Computed values

When Al2AsSb (I-42d) (-1.2% biaxial strain in the (001) plane) is calculated with PET-MAD-S 1.6 (machine-learned potential), the mean phonon thermal conductivity κ_ph at a temperature of 300 K is 31.91 W/(m K), the phonon thermal conductivity κ_ph in the plane normal to c at 300 K is 32.50 W/(m K), the c-axis component of the lattice thermal conductivity tensor at 300 K is 30.73 W/(m K) and the average lattice thermal conductivity of the isotopically pure crystal at 300 K is 32.41 W/(m K). We ran PET-OMat-S (machine-learned potential) on delafossite CuAlO2 (R-3m) (+1% uniaxial strain along [0001]) and found that its mean phonon thermal conductivity κ_ph at a temperature of 300 K is 47.65 W/(m K), its phonon thermal conductivity κ_ph in the plane normal to c at 300 K is 42.02 W/(m K), its c-axis component of the lattice thermal conductivity tensor at 300 K is 58.91 W/(m K) and its average lattice thermal conductivity of the isotopically pure crystal at 300 K is 48.23 W/(m K). Measurements on unstrained CuAlO2 (delafossite, R-3m) find a thermal conductivity of 3.5 W/(m K) (298 K, bulk material) and a thermal conductivity of 3.5 W/(m K) (298 K). We ran PET-OMAD-S+D3(BJ) (machine-learned potential) on Cd5 Mg1 S6 (#156) and found that its mean phonon thermal conductivity κ_ph at a temperature of 300 K is 6.926 W/(m K), its phonon thermal conductivity κ_ph in the plane normal to c at 300 K is 7.622 W/(m K), its c-axis component of the lattice thermal conductivity tensor at 300 K is 5.537 W/(m K) and its average lattice thermal conductivity of the isotopically pure crystal at 300 K is 7.165 W/(m K). When As2 Ga3 P1 (#186) is calculated with PET-MAD-S 1.6 (machine-learned potential), the mean phonon thermal conductivity κ_ph at a temperature of 300 K is 30.16 W/(m K), the phonon thermal conductivity κ_ph in the plane normal to c at 300 K is 33.68 W/(m K), the c-axis component of the lattice thermal conductivity tensor at 300 K is 23.12 W/(m K) and the average lattice thermal conductivity of the isotopically pure crystal at 300 K is 30.86 W/(m K). We ran DFT-r2SCAN on ordered Mg0.75Zn0.25Se (#166) and found that its mean phonon thermal conductivity κ_ph at a temperature of 300 K is 1.290 W/(m K), its phonon thermal conductivity κ_ph in the plane normal to c at 300 K is 1.371 W/(m K), its c-axis component of the lattice thermal conductivity tensor at 300 K is 1.126 W/(m K) and its average lattice thermal conductivity of the isotopically pure crystal at 300 K is 1.298 W/(m K). When rhombohedral boron nitride (at 4.5 GPa) is calculated with rev-vdW-DF2 (remark: doubtful: two programs disagree under rev-vdW-DF2), the mean phonon thermal conductivity κ_ph at a temperature of 300 K is 359.5 W/(m K). Experiment gives BN (phase not stated) at ambient pressure a thermal conductivity of 60 W/(m K) (ceramic, 298 to 373 K). When magnesium germanium nitride (MgGeN2) (#166) (+1.5% biaxial strain in the (10-10) plane) is calculated with PET-OMAD-S (machine-learned potential), the mean phonon thermal conductivity κ_ph at a temperature of 300 K is 16.64 W/(m K), the phonon thermal conductivity κ_ph in the plane normal to c at 300 K is 18.67 W/(m K), the c-axis component of the lattice thermal conductivity tensor at 300 K is 12.59 W/(m K) and the average lattice thermal conductivity of the isotopically pure crystal at 300 K is 17.44 W/(m K). We ran PET-MAD-S 1.6 (machine-learned potential) on roquesite (copper indium sulfide) (+1.5% biaxial strain in the (001) plane) and found that its mean phonon thermal conductivity κ_ph at a temperature of 300 K is 6.366 W/(m K), its phonon thermal conductivity κ_ph in the plane normal to c at 300 K is 6.320 W/(m K), its c-axis component of the lattice thermal conductivity tensor at 300 K is 6.457 W/(m K) and its average lattice thermal conductivity of the isotopically pure crystal at 300 K is 6.382 W/(m K). Experiment gives unstrained CuInS2 (chalcopyrite, I-42d) a thermal conductivity of 0.037 W/(cm K). When As1 K2 Mg2 P1 (#11) (2 + 2 superlattice) is calculated with PET-OMAD-S (machine-learned potential), the mean phonon thermal conductivity κ_ph at a temperature of 300 K is 2.505 W/(m K) and the average lattice thermal conductivity of the isotopically pure crystal at 300 K is 2.529 W/(m K). When Ba2 Cu1 Li1 Sb2 (#187) is calculated with DFT-r2SCAN (remark: doubtful: two programs disagree under PBEsol), the mean phonon thermal conductivity κ_ph at a temperature of 300 K is 2.384 W/(m K), the phonon thermal conductivity κ_ph in the plane normal to c at 300 K is 2.507 W/(m K), the c-axis component of the lattice thermal conductivity tensor at 300 K is 2.138 W/(m K) and the average lattice thermal conductivity of the isotopically pure crystal at 300 K is 2.427 W/(m K). We ran PET-OMat-S (machine-learned potential) on rutile-type silicon dioxide and found that its mean phonon thermal conductivity κ_ph at a temperature of 300 K is 65.05 W/(m K), its phonon thermal conductivity κ_ph in the plane normal to c at 300 K is 51.10 W/(m K), its c-axis component of the lattice thermal conductivity tensor at 300 K is 92.95 W/(m K) and its average lattice thermal conductivity of the isotopically pure crystal at 300 K is 66.23 W/(m K). Experiment gives SiO2 (P42/mnm) a thermal conductivity of 80 W/(m K) (single crystal, 295 K, time-domain thermoreflectance). When In4 N1 P3 (#215) is calculated with PET-OMat-S (machine-learned potential), the mean phonon thermal conductivity κ_ph at a temperature of 300 K is 28.19 W/(m K) and the average lattice thermal conductivity of the isotopically pure crystal at 300 K is 28.29 W/(m K).